DFT results

Task: estimate the PET-OMat-S (machine-learned potential) result for a (11-20)-oriented surface of WTiC2 (R-3m, #166) (6.1 Å film).
Answer: surface energy 2.65 J/m²

Q: What does DFT (r2SCAN) give for the (001) surface of In (Im-3m) (11.4 Å film) (remark: doubtful)?
A: The density of states within about 0.2 eV of the Fermi level is 0.514 states/eV per atom.

Task: estimate the PBEsol+D3(BJ) result for a (110)-oriented surface of half-Heusler LiCdAs (11.2 Å film) (remark: doubtful: it includes the strain energy of another functional's geometry).
Answer: surface energy 0.85 J/m²

Q: What does rev-vdW-DF2 give for reidite (ZrSiO4) (I41/a)?
A: The volume is 10.0 Å³ per atom.
When ZrSiO4 (I41/a) is measured, the volume is 9.81 Å³/atom (diffraction).

Task: estimate the DFT (r2SCAN) result for the (100) surface of Ag2Ti2SiGe (Pmn21) (5.7 Å film).
Answer: surface energy 1.65 J/m²

Task: estimate the DFT (PBE) result for CuFeOSe (P3m1, #156) (remark: not the ground state).
Answer: density of states within about 0.4 eV of the Fermi level 0.709 states/eV per atom, spin polarisation near the Fermi level -48.11 % and largest spin moment on one atom 3.278 μB

Task: estimate the DFT (PBEsol) result for Al4PSb3 (Pmm2, #25).
Answer: energy of formation -0.19 eV per atom

Task: estimate the DFT (PBE) result for a (100) film of RbGaF4 (about 7 Å thick (on the ordered crystal's own axes), with H for the outermost F).
Answer: electron affinity 1.21 eV